According to HSE06, PtLi2H4 (space group I4/mmm) has a computed minimum direct energy gap of 1.75 eV.
At the r²SCAN level, CuSrH3 (space group Pm-3m) shows a ρ of 4.89 g/cc, a crystal binding energy relative to isolated atoms of 2.91 eV/atom and a N(EF) of 0.05 per eV per atom.
At the HSE06 level, reidite-type hafnium(IV) silicate shows a magnetization M of 0.00 μB/atom.
At the PBE force theorem, mean field level, CoMnSi (space group Ima2) (transition: Curie) shows a MFA Curie temperature from force-theorem Jij of 1065 K.
According to r²SCAN, M'-yttrium orthotantalate (space group P2/c) (non-spin-polarized) has a K0 of 156 GPa.
According to r²SCAN, D023 Ag3Mg has a formation energy from the elements of -0.13 eV/atom.
At the HSE06 level, BiLi2Rb (space group Fm-3m) shows a computed Eg of 1.11 eV.
According to r²SCAN, OsNaRb2O6 (space group Fmm2) has a computed minimum direct energy gap of 1.33 eV.
At the PBE level, VMnCuO4 (space group Cmcm) shows a mean atomic volume of 11.6 Å^3/atom. Experiment gives VMnCuO4 (Cmcm) a volume of 11.67 Å³/atom (293 K, diffraction).
According to PBE, InTi6Sb (space group Pm-3) has a formation energy from the elements of -0.25 eV/atom.
At the HSE06 level, strontium yttrium tantalate (space group I4/m) shows a mean atomic volume of 14.1 Å^3/atom. In the lab, Sr2YTaO6 (P21/c) shows a volume of 14.04 Å³/atom (293 K, diffraction).
According to r²SCAN+D4, As5S6Cl7 (space group P1) has a magnetization M of 0.00 μB/atom.